When ordered InGaTe₁.₅Se₁.₅ (space group No. 8) (cell parameters taken from In₂Ga₂Te₃S₃) is calculated with GW (G₀W₀@r2SCAN), the computed band gap Eg is 1.20 eV. We ran DFT-PBEsol on HfSi (space group Fm-3m) and found that its aggregate compressional wave velocity VP is 4.548 km/s, its S-wave velocity of the polycrystalline material is 2.250 km/s and its θD^el is 283.3 K. When Cu₈Ta (space group No. 139) (cell parameters taken from TaCo₈) is calculated with DFT-PBEsol, the N(E) within ~0.2 eV of EF is 0.533 states/eV per atom. We ran rVV10 on C10H24As2O4 (space group C2/m) (remark: without LO-TO splitting) and found that its highest-frequency Γ mode without LO–TO splitting is 3036 1/cm. When PbZrO3 (space group R-3c) is calculated with r2SCANh, the computed band gap Eg is 4.00 eV. When Pt₆CrTa (space group No. 187) is calculated with DFT-HSE06, the computed band gap Eg is 0.00 eV. We ran PBEsol+DMFT on Cu2CoI4 (space group Fmm2) (+2.25% biaxial strain in the (001) plane) and found that its largest paramagnetic-state d-shell local moment at long times is 2.905 μ_B and its maximum short-time (τ = 0) d-shell moment is 2.926 μ_B. We ran r2SCAN0 on PtHfS₄ (space group No. 1) (at 6 gigapascals) and found that its computed direct band gap is 2.035 eV. We ran rVV10 on InSbSe₄ (space group No. 2) and found that its E_f is -0.23 eV atom⁻¹. When SnInS (space group No. 166) is calculated with r2SCAN+D3(BJ), the atomic volume is 29.2 Å3/atom. When NbCu3 (space group Pm-3m) (on the lattice of NbRu3) is calculated with DFT (LDA) (remark: doubtful), the N(E) within ~0.2 eV of EF is 1.853 states/eV per atom and the maximum site-projected spin moment is 0.000 μ_B. When RhFeLa₂O₆ (space group No. 148) is calculated with SOGGA, the maximum site-projected spin moment is 3.739 μ_B and the median optical transition energy E_med is 2.357 eV. We ran DFT-HSE06 on Mg₃BN₃ (space group No. 123) and found that its computed band gap Eg is 1.32 eV. When Al₇Sb₅As₂ (space group No. 160) is calculated with MACE-MPA-0 (machine-learned potential), the atomic volume is 27.9 Å3/atom. We ran SevenNet-0 (machine-learned potential) on CdCu₇ (space group No. 225) and found that its atomic volume is 13.0 Å3/atom. We ran DFT-PBEsol on CuFeSr₂O₄ (space group No. 12) (at 3 gigapascals) (remark: doubtful: the gap is so narrow that the bands may be crossed or inverted) and found that its computed direct band gap is 0.270 eV. We ran DFT-PBEsol on HfCo2P2 (space group I4/mmm) and found that its density is 9.712 g/cm³, its nearest-neighbor distance averaged over all atoms is 2.305 Å, its unit cell dimension a is 3.652 Å, its c-axis length is 9.188 Å and its mean bond length between the Hf site and its 16 nearest neighbours is 2.872 Å. We ran HSE06+D3 on Sc2H2FBr3 (space group P3m1) and found that its CBM effective mass is 2.05 mₑ. We ran HSE12s on CS2 (space group Pbcn) (remark: doubtful) and found that its CBM effective mass is 1.49 mₑ. We ran PBEsol+D3(BJ) on cubic LaAlO3 (space group Pm-3m) (-2% biaxial strain in the (001) plane) and found that its atomic volume is 10.3 Å3/atom. Experimentally, unstrained LaAlO3 (Pm-3m) has a volume of 11.11 Å³/atom (diffraction). We ran WC on CsCl-type CoSi (space group Pm-3m) and found that its magnetic moment per atom is 0.24 μB/atom. When Co₂Ta (space group No. 227) is calculated with DFT-r2SCAN, the magnetic moment per atom is 1.01 μB/atom. We ran DFT-r2SCAN on InHg₂LiSe₂S₂ (space group No. 81) (ε_biax = +2% in the (001) plane) and found that its atomic volume is 26.3 Å3/atom. When Co6Sn5Al (space group Cmmm) (+1.2% biaxial strain in the (010) plane) is calculated with DFT-r2SCAN, the atomic volume is 14.8 Å3/atom. When Rb5RhSeO2 (space group P4/mmm) is calculated with DD-r2SCANH, the computed band gap Eg is 3.54 eV. We ran HSE06+D3(BJ) on ZrTe₂ (space group No. 186) and found that its N(E) within ~0.2 eV of EF is 0.247 states/eV per atom, its G_VRH is 23.82 GPa, its E_VRH is 58.20 GPa, its C11 is 76.77 GPa, its C12 is 14.83 GPa and its C13 is 16.49 GPa. We ran PET-OMAD-S (machine-learned potential) on WLi6 (space group Fm-3m) and found that its atomic volume is 18.0 Å3/atom. We ran r2SCAN+rVV10+SOC on TaTi2S2Se4 (space group Cm) (-0.5% biaxial strain in the (001) plane) and found that its computed band gap Eg is 0.00 eV. When C₆H₆N₂O₂Te (space group No. 2) (at 2 gigapascals) is calculated with PET-OMat-S+D3(BJ) (machine-learned potential), the atomic volume is 9.9 Å3/atom. We ran WC on PtSbSe (space group No. 31) (remark: doubtful: it includes the strain energy of another functional's geometry) and found that its energy difference ΔE with respect to the P213 phase is 26.31 meV per atom. When CuBaPS₄ (space group No. 82) is calculated with PET-OMAD-S (machine-learned potential), the E_f is -0.85 eV atom⁻¹. We ran r2SCAN+SOC on W₂ZrNbC₄ (space group No. 10) (cell parameters taken from HfZrW₂C₄) and found that its N(E) within ~0.2 eV of EF is 0.349 states/eV per atom.